DFT results

Q: What does PBEsol give for Ga$_{3}$Al$_{3}$As$_{2}$Sb$_{4}$ [Pm]?
A: The theoretical largest E$_{g}$ near the Fermi energy is 0.212 eV and the theoretical highest occupied to lowest unoccupied eigenvalue gap is 0.212 eV.

Task: estimate the HSE06 result for Be substituting for Si in CrB-type ScSi [Cmcm] (8.33% Be).
Answer: density of states N(E) averaged over approximately E$_{F}$ ± 0.4 eV 0.407 states/eV per atom

Task: estimate the r2SCAN result for Al replacing Ga in SrMnGa$_{2}$Ge [P2/m] (on 1 of 12 sublattice sites) (remark: doubtful).
Answer: density of states N(E) averaged over approximately E$_{F}$ ± 0.4 eV 0.368 states/eV per atom, spin polarization near the Fermi level 10.26 %, net spin magnetisation per cell 4.1 μB and largest single-site spin moment (m$_{max}$) 2.461 μB

Task: estimate the r2SCAN result for a neutral In monovacancy (site 1 of 2) in In$_{2}$Ga$_{5}$P$_{4}$As$_{3}$ [Cm] (28 atoms/cell).
Answer: mean outward NN displacement Δr around the defect -0.246 Å and max. displacement of host atoms 0.294 Å

Q: What does r2SCAN+rVV10 give for HgMnF$_{6}$ [R$\bar{3}$]?
A: The largest single-site spin moment (m$_{max}$) is 2.569 μB.

Q: What does PBEsol give for Au$_{3}$Sb$_{2}$ [Ibam]?
A: The density of states N(E) averaged over approximately E$_{F}$ ± 0.2 eV is 0.409 states/eV per atom.

Task: estimate the rVV10 result for SnGeSSe3 [P21/m] (remark: doubtful: it relaxed to a cell whose proportions differ from the given one's by over 8%).
Answer: formation enthalpy -0.23 eV/atom

Task: estimate the PBEsol result for ordered Zr$_{0.2}$Ti$_{0.8}$ [I4/m].
Answer: incompressibility 109 GPa

Task: estimate the HSEsol result for the (001) surface of Ag2PO4 [Fddd] (14.8 Å film).
Answer: density of states N(E) averaged over approximately E$_{F}$ ± 0.2 eV 0.317 states/eV per atom

Q: What does PET-MAD-S 1.6 (machine-learned potential) give for Sb replacing Se in CuIn$_{5}$S$_{4}$Se$_{4}$ [P$\bar{4}$2m] (on 1 of 8 sublattice sites)?
A: The energy of substitution is 1.71 eV.

Q: What does LDA give for P substituting for Te (site 1 of 2) in CsRbAg2ZrTe4 [P2] (1 in 16) (remark: doubtful: the moment doesn't fit the electron count, so bands are partly filled on this k-mesh)?
A: The theoretical largest E$_{g}$ near the Fermi energy is 1.182 eV and the theoretical highest occupied to lowest unoccupied eigenvalue gap is 0.000 eV.

Q: What does BEEF-vdW give for a neutral W monovacancy (site 3 of 8) in ordered W$_{0.6875}$Mo$_{0.3125}$ [Pm] (32-atom supercell, W-rich conditions) (remark: doubtful: it includes the strain energy of another functional's geometry)?
A: The formation enthalpy is 3.30 eV.

Q: What does rev-vdW-DF2 give for platinum diselenide [R$\bar{3}$m]?
A: The V/N is 22.8 Å³/atom.
In the lab, PtSe2 (P-3m1) shows a volume of 20.18 Å³/atom (diffraction).

Q: What does HISS give for Sc$_{4}$AgZn [P4/mmm]?
A: The density of states N(E) averaged over approximately E$_{F}$ ± 0.4 eV is 0.891 states/eV per atom.

Q: What does r2SCAN+SOC give for Sn replacing Cu (site 3 of 3) in η2-AlCu (on 1 of 15 sublattice sites) (remark: doubtful: it includes the strain energy of another functional's geometry)?
A: The energy of substitution is 2.81 eV.

Task: estimate the AM05 result for the (10-10) surface of ScAuSn [P63mc] (3.9 Å film).
Answer: work function Φ 4.22 eV

Task: estimate the LDA result for NaLi2TeF [P4/mmm].
Answer: V/N 15.8 Å³/atom

Task: estimate the r2SCAN+D4+SOC result for a neutral Hg antisite on the S site (site 1 of 4) in Hg$_{2}$Zn$_{5}$S$_{4}$Se$_{3}$ [Cm] (42-atom supercell, referenced to the pure elements) (remark: doubtful: it includes the strain energy of another functional's geometry).
Answer: formation enthalpy 4.29 eV

Q: What does HSEsol give for a neutral Se monovacancy (site 6 of 7) in a sheet of V$_{2}$Pt$_{3}$S$_{3}$Se$_{7}$ (30 atoms/cell) (remark: doubtful: this k-mesh is coarse for a metal)?
A: The work function Φ is 5.81 eV.

Q: What does LDA give for N substituting for C (site 1 of 2) in Ti4C3Bi [P63/mmc] (4.17% N)?
A: The density of states N(E) averaged over approximately E$_{F}$ ± 0.4 eV is 0.496 states/eV per atom.

Task: estimate the SCAN result for Te replacing Hf in CdI2-type hafnium diselenide (x_Te = 25%).
Answer: theoretical largest E$_{g}$ near the Fermi energy 1.132 eV and theoretical highest occupied to lowest unoccupied eigenvalue gap 1.132 eV
Measurements on undoped HfSe2 (P-3m1) find a band gap of 1.1 eV.

Q: What does PBEsol give for CsInBiH [P3m1]?
A: The elastic modulus C$_{44}$ is 12.59 GPa, the isotropic Poisson ratio (VRH) is 0.267, the polycrystalline P-wave velocity is 2.455 km s⁻¹, the polycrystalline transverse sound velocity is 1.384 km s⁻¹ and the θ$_{D}$ from the mean sound velocity is 144.0 K.

Task: estimate the r2SCAN0 result for Cs$_{2}$PtIClBr$_{2}$ [Pm].
Answer: alloy formation enthalpy from the Pmm2 parent compounds Cs$_{2}$PtCl$_{2}$Br$_{2}$ and Cs$_{2}$PtI$_{2}$Br$_{2}$ 0.658 meV per atom

Q: What does PBEsol give for VNiGa$_{2}$(1 1 0) surface [P4/mmm] (5.7 Å thin film) (remark: doubtful)?
A: The net magnetic moment μ is 0.19 μB per atom.